ScZr3 (P-6m2) by HSE06 hybrid DFT (remark: without LO-TO splitting) => highest optical phonon frequency at Γ 171 cm-1
In6P2As3Sb (P-4m2) by DFT (PBEsol) (remark: without LO-TO splitting) => highest optical phonon frequency at Γ 303 cm-1
monoclinic PtAu2 (C2/m, No. 12), -2.4% [100] uniaxial strain by r2SCAN meta-GGA (remark: without LO-TO splitting) => highest optical phonon frequency at Γ 162 cm-1
hexagonal N (P63/mmc, No. 194), pressure: 0.5 GPa by HSE06+D3 (remark: without LO-TO splitting) => highest optical phonon frequency at Γ 2559 cm-1 [experiment: N2 (Pa-3) at ambient pressure: highest zone-centre phonon = 2328 cm⁻¹ (Raman)]
tetragonal Ba3PtO4 (I4/mmm, No. 139), under biaxial strain of +0.5% in the (001) plane by DFT (PBEsol) (remark: without LO-TO splitting) => highest optical phonon frequency at Γ 614 cm-1
Sr2TeBr2 (R-3m) by DFT-LDA (remark: without LO-TO splitting) => highest optical phonon frequency at Γ 162 cm-1
CsGaSe2 (C2/c) by DFT (PBEsol) (remark: without LO-TO splitting) => highest optical phonon frequency at Γ 283 cm-1
rhombohedral RbCrF6 (R-3, No. 148) by optPBE-vdW (remark: without LO-TO splitting) => highest optical phonon frequency at Γ 634 cm-1
cubic TiIrBi (F-43m, No. 216) by vdW-DF3-opt2 (remark: without LO-TO splitting) => highest optical phonon frequency at Γ 198 cm-1
cubic TiWNiAl (F-43m, No. 216) by optPBE-vdW (remark: without LO-TO splitting) => highest optical phonon frequency at Γ 299 cm-1
orthorhombic LaPdZn2Al (Imm2, No. 44) by PET-OMat-S (machine-learned potential) (remark: without LO-TO splitting) => highest optical phonon frequency at Γ 250 cm-1
Si2S3O (C2) by DFT (PBEsol) (remark: without LO-TO splitting) => highest optical phonon frequency at Γ 929 cm-1